First-principles data

## orthorhombic HfTa<sub>3</sub>Se<sub>8</sub> (Pmmm, No. 47)
DFT-LDA results
density of electronic states g(E) within roughly 0.4 eV on either side of the Fermi level: 0.480 states/eV per atom

## orthorhombic Nb<sub>2</sub>CTe(100) (Imm2, No. 44), 9.6 Å thick
PET-OMAD-S (machine-learned potential) results
specific surface energy: 1.01 J/m2

## monoclinic ZrO<sub>2</sub>(010), 7.9 Å thick
DFT (PBE) results
conduction band minimum below the vacuum level: 1.69 eV
observed: ZrO2 (phase not stated): electron affinity = 2.07 eV

## triclinic Ge<sub>6</sub>S<sub>2</sub>SeTe<sub>3</sub> (P1, No. 1), sulfur-site arsenic (As<sub>S</sub>) (site 1 of 2), sublattice concentration 1/4
DFT (PBE) results
remark: doubtful: it includes the strain energy of another functional's geometry
energy of substitution: 0.70 eV

## orthorhombic Ba<sub>2</sub>OI<sub>2</sub> (Ibam, No. 72)
DFT (PBE) results
theoretical widest DOS gap near the Fermi level E<sub>F</sub>: 3.059 eV
theoretical HOMO-LUMO gap: 3.059 eV

## hexagonal TiPdGe (P-62m, No. 189)
SevenNet-0 (machine-learned potential) results
average volume per atom: 16.0 Å^3/atom
observed: volume = 15.52 Å³/atom (293 K, diffraction)

## NbWS2Te2 (P-6m2), P substituting for S, 25% P
r2SCAN+rVV10 results
density of electronic states g(E) within roughly 0.4 eV on either side of the Fermi level: 0.666 states/eV per atom

## tetragonal Cd<sub>2</sub>TeSe (P-4m2, No. 115), neutral selenium vacancy (V<sub>Se</sub>), 32-atom supercell
DFT (PBE) results
average displacement of first-nearest-neighbor atoms away from the defect site: 0.024 angstrom
largest host-atom relaxation distance: 0.772 angstrom

## hexagonal Be<sub>3</sub>La<sub>2</sub>AsP<sub>3</sub> (P-6m2, No. 187)
AM05 results
remark: doubtful: it includes the strain energy of another functional's geometry
formation energy from the elements: -0.59 eV per atom

## sulvanite-type Cu<sub>3</sub>TaSe<sub>4</sub> (P-43m, No. 215), neutral tantalum vacancy (V<sub>Ta</sub>), 32-atom supercell
DFT (r2SCAN) results
total magnetization of the cell: 0.999 Bohr magnetons
maximum atom-resolved spin moment: 0.123 Bohr magnetons

## trigonal HfSnSSe<sub>3</sub> (P3m1, No. 156), sulfur-site arsenic (As<sub>S</sub>), sublattice concentration 1/4
revPBE results
remark: doubtful: the moment doesn't fit the electron count, so bands are partly filled on this k-mesh
theoretical HOMO-LUMO gap: 0.000 eV

## InGaSe2 (R3m), sheet, 2 layers
PBE0@PBE results
theoretical direct gap E<sub>g</sub>,dir: 2.427 eV

## monoclinic In<sub>2</sub>Si<sub>2</sub>O<sub>7</sub> (C2/m, No. 12)
DFT (PBEsol) results
max. Γ phonon freq. (computed cell): 1131 cm-1

## monoclinic Ge<sub>4</sub>S<sub>2</sub>SeTe (Pm, No. 6)
GLLB-SC results
harmonic mean of the directional hole effective masses: 0.244 mₑ

## NbMoSe2S2 (P3m1), neutral S vacancy (next to 3 Nb), 24-atom cell
DFT (PBE) results
density of electronic states g(E) within roughly 0.4 eV on either side of the Fermi level: 0.301 states/eV per atom

## cubic Al<sub>3</sub>InN<sub>4</sub> (Pm-3m, No. 221), neutral aluminum vacancy (V<sub>Al</sub>), 32-atom supercell
DFT (PBE) results
average displacement of first-nearest-neighbor atoms away from the defect site: 0.192 angstrom
largest host-atom relaxation distance: 0.210 angstrom